DFT results

Compound  Symmetry  System  Method  Remark  Result  experiment
TaMn3Pt12  P4/mmm  (113) surface  r2SCAN meta-GGA  -  E_surf 2.00 J m⁻²  -
(111)-oriented L12 Pt3Ti surface  -  -  RPBE  on (111), with the saddle 0.02 eV below the gas  dissociative adsorption barrier of gas-phase H2O (RPBE) 0.00 eV  -
ScMn2Al5  I4/mmm  -  r2SCAN meta-GGA  -  bulk modulus B 85 GPa  -
ZnScAlO4  Cmcm  (010) surface  r2SCAN meta-GGA  -  E_surf 1.35 J m⁻²  -
lead bismuth selenide Pb7Bi4Se13  C2/m  -  r2SCAN meta-GGA  -  magnetic moment per atom 0.00 μB/atom  -
Ta8Ir intermetallic  R-3  (3-1-21) surface plane  r2SCAN meta-GGA  -  E_surf 2.91 J m⁻²  -
thallium nickel sulfide TlNiS  P21/c  -  DFT-LDA  -  bulk modulus B 44 GPa  -
(010)-oriented lithium gallium sulfide surface  Pna21  another termination  r2SCAN meta-GGA  -  E_surf 0.54 J m⁻²  -
strontium gadolinium oxide SrGd2O4  Pnma  (001) surface plane  r2SCAN meta-GGA  -  energy change upon NH3 adsorption on a metal or metalloid ion -0.88 eV  -
Zn7La8C8Sb  Cm  -  r2SCAN meta-GGA  -  volume per atom 20.7 Å³ per atom  -
TaCsB2O6  Pmn21  -  HSE06+D3  -  formation enthalpy -2.69 eV per atom  -
(10-12)-oriented Ba2Ge5Si3O18 surface  P-6  -  r2SCAN meta-GGA  may be polar  E_surf 1.25 J m⁻²  -
Sr2Ag6In intermetallic  P-3m1  -  DFT (PBEsol)  -  volume per atom 22.3 Å³ per atom  -
hafnium zirconium carbide Hf4ZrC4  I4/m  -  r2SCAN meta-GGA  -  ρ_calc 11.21 g/cm3; ΔE vs. competing phases 28 meV per atom; cohesive energy per atom 7.87 eV per atom; electronic density of states at the Fermi level N(EF) 0.21 per eV per atom  -
CePd2In intermetallic  P63/mmc  -  r2SCAN meta-GGA  -  volume per atom 21.5 Å³ per atom  volume = 21.32 Å³/atom (diffraction)
IrSn7Zn8Cu8Ag8Se32  C2  -  r²SCAN+rVV10  -  volume per atom 24.0 Å³ per atom  -